Calculated properties

RbCrS2 in C2/c, #15 by HSE (remark: doubtful: it relaxed to a cell whose proportions differ from the given one's by over 8%) -> maximum atom-resolved spin moment 2.781 Bohr magnetons
CsCr5Se8 in C2/m, #12, P = 1 GPa by r²SCAN -> maximum atom-resolved spin moment 3.184 Bohr magnetons
NaCrTe2 in R-3m by LDA -> maximum atom-resolved spin moment 3.074 Bohr magnetons
Sr3MgV2O9 in P-3m1, #164 by PBE+U -> maximum atom-resolved spin moment 0.000 Bohr magnetons
FeBi2PbO6 in R3, #146, ordering with R3 symmetry, 100% of pairs unlike by HSE -> maximum atom-resolved spin moment 4.114 Bohr magnetons
In2PbMnCl6 in R-3, #148 by HSE -> maximum atom-resolved spin moment 4.560 Bohr magnetons
RbErS2 in R-3m, -2% uniaxial strain along [1-100] by HSE -> maximum atom-resolved spin moment 2.964 Bohr magnetons
C16Co2F24Se8 in P-1, #2, fixed C16Co2F24S8 cell by r²SCAN -> maximum atom-resolved spin moment 0.976 Bohr magnetons
Cs2NaFeClF5 in I4mm, #107 by optB88-vdW -> maximum atom-resolved spin moment 4.072 Bohr magnetons
Ho2CN2O2 in P-3m1, #164, P = 20 GPa by PBEsol+SOC -> maximum atom-resolved spin moment 3.735 Bohr magnetons, maximum magnitude of the site-projected orbital moment 3.405 Bohr magnetons
Rb2CrV4O13 in C2, #5 by PBE+U -> maximum atom-resolved spin moment 2.030 Bohr magnetons
Cs2MnF4 in Fmmm by mBJ -> maximum atom-resolved spin moment 4.597 Bohr magnetons
Rb3CrO8 in I-42m, on the lattice of K3CrO8 by r²SCAN -> maximum atom-resolved spin moment 1.265 Bohr magnetons
Ag2FeCuP2O8 in P-4, +3% uniaxial strain along [001] by r²SCAN -> maximum atom-resolved spin moment 3.633 Bohr magnetons, E(ε) − E(0) 0.423 meV atom⁻¹, stress along the uniaxial loading direction (positive for tension) 0.299 GPa
MnNiGe in P6_3/mmc, #194, parallel spin configuration by LDA (VWN) -> maximum atom-resolved spin moment 2.447 Bohr magnetons
BaSrScFeO6 in F-43m, #216 by r2SCAN+rVV10 (remark: not the ground state) -> maximum atom-resolved spin moment 2.421 Bohr magnetons
ScVTa2O8 in P2, +3% biaxial strain in the (001) plane, other dimensions held by r²SCAN -> maximum atom-resolved spin moment 1.853 Bohr magnetons, mean in-plane normal stress in the tension-positive convention 12.39 GPa
FeTaNbO6 in Cm, #8, up-up-down spin configuration by HSE -> maximum atom-resolved spin moment 3.687 Bohr magnetons, energy relative to the FM-initialized state 1.195 meV per Fe atom
BaCr2O5 in Pmmn, #59, +3% strain applied along the [001] axis by AK13 -> maximum atom-resolved spin moment 2.003 Bohr magnetons
Na3NiO2 in P4_2/mnm, #136, AFM, alternating (001) planes by GGA-PBEsol -> maximum atom-resolved spin moment 0.750 Bohr magnetons, total energy minus that of the run with ferromagnetic starting moments 10.38 meV per Ni atom
C16H28CuN2O2 in C2/c, #15, (100) plane strained biaxially by -0.75% by vdW-DF-cx -> maximum atom-resolved spin moment 0.496 Bohr magnetons
HMnOI in Pmc2_1, #26, (010) plane strained biaxially by -3% by HSE -> maximum atom-resolved spin moment 4.571 Bohr magnetons
MgCrO3 in Cmcm, #63 by HSE -> maximum atom-resolved spin moment 2.005 Bohr magnetons
Na2FeGeS4 in C2, spins 120° spiral by HSE -> maximum atom-resolved spin moment 3.452 Bohr magnetons, energy relative to the FM-initialized state -1.022 meV per Fe atom
Ru2Ir9Co in P4/mmm, #123, (001) plane strained biaxially by -2.4% by r²SCAN (remark: doubtful) -> maximum atom-resolved spin moment 1.952 Bohr magnetons
Ruddlesden–Popper K2NiF4 by HSE (remark: not the ground state) -> maximum atom-resolved spin moment 1.766 Bohr magnetons [experiment: ordered moment = 2 μB (K2NiF4 type, for Ni)]
HfVO4 in C2/m, #12, (001) plane strained biaxially by +2.4% by HSE -> maximum atom-resolved spin moment 1.020 Bohr magnetons, E(ε) − E(0) 13.54 meV atom⁻¹, mean in-plane normal stress in the tension-positive convention 6.991 GPa
Mn2NbTe4 in C2/m by HSE -> maximum atom-resolved spin moment 4.364 Bohr magnetons
MgVO3 in Cmcm, #63, (010) plane strained biaxially by -1% by DSH -> maximum atom-resolved spin moment 1.070 Bohr magnetons, median ħω of optical transitions 13.60 eV
Ba3SrRh2O9 in P-3m1, #164, P = 3 GPa by HSE -> maximum atom-resolved spin moment 1.194 Bohr magnetons
Pb2CoO2Cl2 in I4/mmm, #139 by HSE -> maximum atom-resolved spin moment 2.709 Bohr magnetons
Sr2LaFe3O9 in P-3m1, #164 by HSE -> maximum atom-resolved spin moment 3.894 Bohr magnetons [experiment: Sr2LaFe3O9 (P-3c1): ordered moment = 2.53 μB (for Fe, 5 K, neutron powder diffraction)]